1. intermetallic Fe11Co5 [#123]: DFT-r2SCAN mean atomic volume 11.4 A^3/atom
2. La4Ge2Bi [#122]: DFT-r2SCAN mean atomic volume 31.4 A^3/atom
3. Pr2SnSi2S8 [#9]: DFT-r2SCAN mean atomic volume 24.5 A^3/atom
4. intermetallic MnPt5 [#65]: DFT-r2SCAN mean atomic volume 15.1 A^3/atom
5. cobalt gallium sulfide Co5GaS8 [#216]: DFT-r2SCAN mean atomic volume 15.4 A^3/atom
6. corundum-type V2O3: DFT-r2SCAN mean atomic volume 9.9 A^3/atom [measured: volume 9.86 Å³/atom (diffraction)]
7. intermetallic DyAl3 [#166]: DFT-r2SCAN mean atomic volume 19.2 A^3/atom
8. strontium scandium fluoride Sr2ScF7 [#14]: DFT-r2SCAN mean atomic volume 13.6 A^3/atom
9. Cs3NaPb4 [Cmcm]: HSEsol mean atomic volume 43.5 A^3/atom [measured: volume 43.46 Å³/atom (diffraction)]
10. barium manganese oxide Ba2MnO3 [#15]: DFT-HSE06 mean atomic volume 17.8 A^3/atom [measured: Ba2MnO3 (Cc): volume 17.88 Å³/atom (diffraction)]
11. scandium tin antimonide Sc2SnSb [#166]: optB86b-vdW mean atomic volume 24.9 A^3/atom
12. Mn6SiB2 [Immm]: DFT-r2SCAN mean atomic volume 10.5 A^3/atom